Relaxed structures from a DFT study of Si (Fd-3m) with Cd on 3.12% of the Si sites (1.5×10²¹ cm⁻³); periodic array of neutral dopants, at the undoped r2SCAN lattice

They can include metastable forms, forms that only their symmetry keeps from distorting, and reference structures, such as a clean host or a free molecule. Many lattices were held, and may come from another functional.

A doped cell (CdSi31, net moment 0.9 μB), relaxed in r2SCAN on the undoped crystal's lattice:
{"group": "I-43m", "cell": {"a": 10.889}, "sites": [["Cd", "2a", 0, 0, 0], ["Si", "6b", 0, 0, 0.5], ["Si", "8c", 0.1336, 0.1336, 0.8664], ["Si", "24g", 0.0003, 0.2518, 0.7482], ["Si", "24g", 0.1236, 0.1236, 0.3748]]}
